Calculated properties

Compound, Space group, System, Method, Remark, Result, experiment
monoclinic ordered Sc₀.₅Ga₀.₁₂₅Al₀.₃₇₅N, Cm, "carbon-on-nitrogen substitution (site 6 of 8), 1 out of 24", DFT-LDA, -, net μ_spin per cell 1 μB; highest spin magnetic moment among all atomic sites 0.622 μB, -
FeSb2O6, P42/mnm, "(100) surface, 9.4 Å film", DFT (PBEsol), -, surface energy per unit area 1.1 J/m^2, -
tetragonal CuIn₂AsS₂, I4̄m2, "chlorine-on-sulfur substitution, 1 out of 10", DFT (r2SCAN), -, lattice parameter a 4.154 angstrom; cell parameter along the c axis 16.81 angstrom; average distance from the impurity site to the 4 nearest atoms 2.850 angstrom; relative variation of the volume per atom 2.609 %, -
orthorhombic ordered Ta₀.₅Nb₁.₅C(100), Pmn2₁, slab thickness = 6.1 Å, hybrid DFT (HSE06), doubtful: it includes the strain energy of another functional's geometry, surface energy per unit area 3.5 J/m^2, -
trigonal Pd₂SbTe₃, P3̄, -, DFT (r2SCAN), -, density of states within about 0.4 eV of the Fermi energy 0.443 states/eV per atom, -
rhombohedral SrNiSi₂(101̄0), R3̄m, slab thickness = 4.5 Å, DFT (PBEsol), doubtful, density of states within about 0.2 eV of the Fermi energy 0.546 states/eV per atom, -
monoclinic CaMg₂Zn₉, C2/m, -, BEEF-vdW, -, density of states within about 0.4 eV of the Fermi energy 0.295 states/eV per atom, -
hexagonal BaZnPb, P6₃/mmc, "cadmium-on-zinc substitution, 1 out of 8", vdW-DF3-opt1, -, substitution energy -0.1 eV, -
hexagonal WMoRu₃Co₃, P6̄m2, -, hybrid DFT (HSE06), -, density of states within about 0.4 eV of the Fermi energy 0.451 states/eV per atom, -
orthorhombic Hf₄NiPtSi₆, Fmm2, -, PET-OMat-S (machine-learned potential), -, S-wave velocity of the polycrystalline material 2.554 km s⁻¹; ΘD (elastic) 336.7 K, -
NbTi2C3, P-3m1, "(10-10) surface, 13.3 Å film", HSEsol, -, work function Φ 4.1 eV, -
orthorhombic NaIO₃, Pnma, -, hybrid DFT (HSE06), -, lattice parameter a 6.448 angstrom; lattice constant b 8.190 angstrom; cell parameter along the c axis 5.773 angstrom, "a = 6.395 Å (293 K, on the paper's own axes)"
tetragonal Zr₂TaFe(110), P4mm, slab thickness = 10.9 Å, DFT (PBEsol), -, net magnetic moment μ 0.1 Bohr magnetons per atom, -
Cs2RuO2Cl4, I4/mmm, -, hybrid DFT (HSE06), -, theoretical band gap 3.3 eV, -
trigonal W₂CrSe₄Te₂, P3m1, "neutral vacancy on the chromium sublattice, vs. pure elements, 36 atoms/cell", PET-OMat-S (machine-learned potential), doubtful: it includes the strain energy of another functional's geometry, formation energy E_f 1.5 eV, -
rhombohedral YNi₄Ga₂Al(101̄0), R3̄m, slab thickness = 5.8 Å, HISS, -, theoretical band gap 0.0 eV, -
trigonal ordered Ba₀.₅Sr₀.₅PdZn, P3̄m1, -, DFT (PBEsol), -, density of states within about 0.4 eV of the Fermi energy 0.413 states/eV per atom, -
wurtzite-derived Mg₂PN₃, -, "cobalt-on-magnesium substitution, 1 out of 12", PBEsol+DMFT, -, long-time d-shell moment in the paramagnet (maximum over sites) 2.815 μB; largest instantaneous d-shell moment m_inst 2.852 μB, -
orthorhombic ordered In₀.₄Ga₀.₆As₀.₂Sb₀.₈, Imm2, -, DFT (r2SCAN), -, atomic volume 30 Å³/atom, -
tetragonal Ni₆AuCu₂Sn₃, I4/mmm, "neutral hydrogen interstitial, 24-atom supercell", hybrid DFT (HSE06), -, density of states within about 0.4 eV of the Fermi energy 0.337 states/eV per atom, -
wurtzite-stannite MgCu₂SiS₄, -, "platinum-on-copper substitution, Pt doping level: 12.5%", hybrid DFT (HSE06), -, theoretical widest gap in the density of states around EF 1.683 eV; theoretical gap between the highest occupied and lowest unoccupied levels 1.177 eV; net μ_spin per cell 1 μB; highest spin magnetic moment among all atomic sites 0.418 μB, "undoped MgCu2SiS4 (Pmn21): band gap = 3.2 eV (powder, UV/Vis/NIR diffuse reflectance)"
NbVAl2, P4/mmm, "neutral Al vacancy, 32-atom cell, from the pure elements", DFT (PBEsol), -, formation energy E_f 2.8 eV, -
hexagonal Ta(0001), P6₃/mmc, slab thickness = 13.7 Å, r2SCAN+D3(BJ)+SOC, -, density of states within about 0.2 eV of the Fermi energy 0.926 states/eV per atom, -
Nb2Si, I4/mcm, "(100) surface, 12.3 Å film", MVS, -, work function Φ 3.5 eV, -